Simulation summary

Within r2SCAN+U+rVV10, monoclinic Mn$_2$Ti$_2$F$_{15}$ [P2$_1$, monoclinic] is found to have a mean atomic volume of 14.9 Å³/atom.
rhombohedral Sc$_2$SbTe [R$\bar{3}$m, rhombohedral] was studied in DFT (r2SCAN), where its mean atomic volume equals 25.5 Å³/atom.
Within r2SCAN+U+rVV10, CaCu4O5 [Pmmn] is found to have a mean atomic volume of 10.8 Å³/atom.
tetragonal NbMo$_7$ [P4/mmm, tetragonal] was studied in DFT (r2SCAN), where its mean atomic volume equals 15.9 Å³/atom.
Within DFT (r2SCAN), tetragonal V$_5$Mn$_4$Fe$_2$ [I4/mmm, tetragonal] is found to have a mean atomic volume of 12.9 Å³/atom.
tetragonal Na$_4$Li$_5$Mg$_6$GaSb$_8$O$_{32}$ [I$\bar{4}$, tetragonal] was studied in DFT (r2SCAN), where its mean atomic volume equals 11.8 Å³/atom.
triclinic K$_2$SbAsF$_{10}$ [P1, triclinic] was studied in r2SCAN+rVV10, where its mean atomic volume equals 15.2 Å³/atom.
rhombohedral lead sulfide [R$\bar{3}$m, rhombohedral] was studied in rev-vdW-DF2, where its mean atomic volume equals 26.8 Å³/atom. Experiment gives PbS (Fm-3m) a volume of 25.98 Å³/atom (200 K, diffraction).
Within r2SCAN+rVV10, LiSc2I2Br [I4/mmm] is found to have a mean atomic volume of 26.2 Å³/atom.
orthorhombic PbHfS$_3$ [Pnma, orthorhombic] was studied in HSEsol, where its mean atomic volume equals 22.4 Å³/atom. As measured, it has a volume of 23.40 Å³/atom (diffraction).
tetragonal LaRuSi$_3$ [I4mm, tetragonal] was studied in DFT (r2SCAN), where its mean atomic volume equals 18.1 Å³/atom.
Within r2SCAN+rVV10, rhombohedral BeW$_2$N$_4$ [R$\bar{3}$m, rhombohedral] is found to have a mean atomic volume of 9.7 Å³/atom.
Within DFT (r2SCAN), triclinic MnReO$_5$ [P$\bar{1}$, triclinic] is found to have a mean atomic volume of 11.0 Å³/atom.
hexagonal ThIrIn [P$\bar{6}$2m, hexagonal] was studied in DFT (r2SCAN), where its mean atomic volume equals 22.7 Å³/atom.
Within DFT (r2SCAN), WOsB4 [Pmmn] is found to have a mean atomic volume of 9.2 Å³/atom.
Within r2SCANh, triclinic LiLa$_7$Ta$_7$IO$_{32}$ [P1, triclinic] is found to have a mean atomic volume of 13.5 Å³/atom.